## Ca1 Co2 Sb2 (No. 139)
r²SCAN results
maximum local magnetic moment: 0.97 Bohr magnetons
saturation magnetisation μ_0M_s: 0.21 T
spin polarization ratio at the Fermi energy (absolute value): 1 %
energy advantage of parallel spin alignment over the best alternative arrangement: 9 meV per magnetic atom

## Co2Ni2PdZn5 (P4/mmm)
r²SCAN results
maximum local magnetic moment: 1.66 Bohr magnetons
saturation magnetisation μ_0M_s: 0.32 T
spin polarization ratio at the Fermi energy (absolute value): 13 %
energy advantage of parallel spin alignment over the best alternative arrangement: 11 meV per magnetic atom

## Li2Co3F12 (P1)
r2SCAN+U results
remark: the magnetic order is undecided
maximum local magnetic moment: 3.35 Bohr magnetons
saturation magnetisation μ_0M_s: 0.00 T
energy advantage of parallel spin alignment over the best alternative arrangement: -86 meV per magnetic atom

## Cr1 O2 Rb1 (No. 166)
r2SCAN+rVV10 results
maximum local magnetic moment: 2.47 Bohr magnetons
saturation magnetisation μ_0M_s: 0.00 T
energy advantage of parallel spin alignment over the best alternative arrangement: -2 meV per magnetic atom

## Ca1 F6 U1 (No. 187)
r²SCAN results
remark: the magnetic order is undecided
maximum local magnetic moment: 1.65 Bohr magnetons
saturation magnetisation μ_0M_s: 0.23 T
energy advantage of parallel spin alignment over the best alternative arrangement: 0.0 meV per magnetic atom

## Cr1 O6 Os1 Sr2 (No. 225)
r²SCAN results
maximum local magnetic moment: 2.20 Bohr magnetons
saturation magnetisation μ_0M_s: 0.00 T
energy advantage of parallel spin alignment over the best alternative arrangement: -327.3 meV per magnetic atom
lab value: Cr1 O6 Os1 Sr2 (R-3): ordered moment = 2.03 μB (for Cr, 2 K, neutron powder diffraction), saturation moment per atom = 0.022 μB (polycrystal, 4.5 K, vibrating-sample magnetometry up to 35 T)

## Al2 Tc1 (No. 139)
r²SCAN results
maximum local magnetic moment: 0.51 Bohr magnetons
saturation magnetisation μ_0M_s: 0.22 T
spin polarization ratio at the Fermi energy (absolute value): 50 %
energy advantage of parallel spin alignment over the best alternative arrangement: 4 meV per magnetic atom

## K1 Mn1 O4 V1 (No. 147)
r2SCAN+U results
maximum local magnetic moment: 3.97 Bohr magnetons
saturation magnetisation μ_0M_s: 0.00 T
energy advantage of parallel spin alignment over the best alternative arrangement: -7.7 meV per magnetic atom

## B2 Co3 Mn3 (No. 38)
r²SCAN results
maximum local magnetic moment: 3.30 Bohr magnetons
saturation magnetisation μ_0M_s: 1.95 T
spin polarization ratio at the Fermi energy (absolute value): 26 %
energy advantage of parallel spin alignment over the best alternative arrangement: 20 meV per magnetic atom

## Co2 Cr3 Ge1 N1 (No. 227)
LDA results
remark: the magnetic order is undecided
maximum local magnetic moment: 0.45 Bohr magnetons
saturation magnetisation μ_0M_s: 0.00 T
spin polarization ratio at the Fermi energy (absolute value): 0.0 %
energy advantage of parallel spin alignment over the best alternative arrangement: -3 meV per magnetic atom

## Nb1 Si1 Ti1 (No. 129)
r²SCAN results
maximum local magnetic moment: 0.42 Bohr magnetons
saturation magnetisation μ_0M_s: 0.00 T
spin polarization ratio at the Fermi energy (absolute value): 0.0 %
energy advantage of parallel spin alignment over the best alternative arrangement: -6.3 meV per magnetic atom

## trimanganese silicide (No. 223)
PBE results
maximum local magnetic moment: 1.23 Bohr magnetons
saturation magnetisation μ_0M_s: 0.00 T
spin polarization ratio at the Fermi energy (absolute value): 0.0 %
energy advantage of parallel spin alignment over the best alternative arrangement: -17 meV per magnetic atom
lab value: Mn3Si (DO3, Fm-3m): ordered moment = 0.19 μB (for Mn, A,C site)